DFT results

Within DFT-PBEsol, MoPt (Pmma) (+0.75% biaxial strain in the (010) plane) is found to have a lattice parameter a of 4.487 Å, a length of lattice vector b of 2.708 Å, a unit cell dimension c of 4.949 Å, a calculated density of 16.07 g/cc, a mean nearest-neighbor separation of 2.708 Å and a min. Pt–1NN distance of 2.708 Å. As measured, MoPt (Pmma) has a = 4.475, b = 2.729, c = 4.914 Å (on the paper's own axes). As measured, unstrained MoPt (phase not stated) has a density of 15.7 g/cm³ (approximate).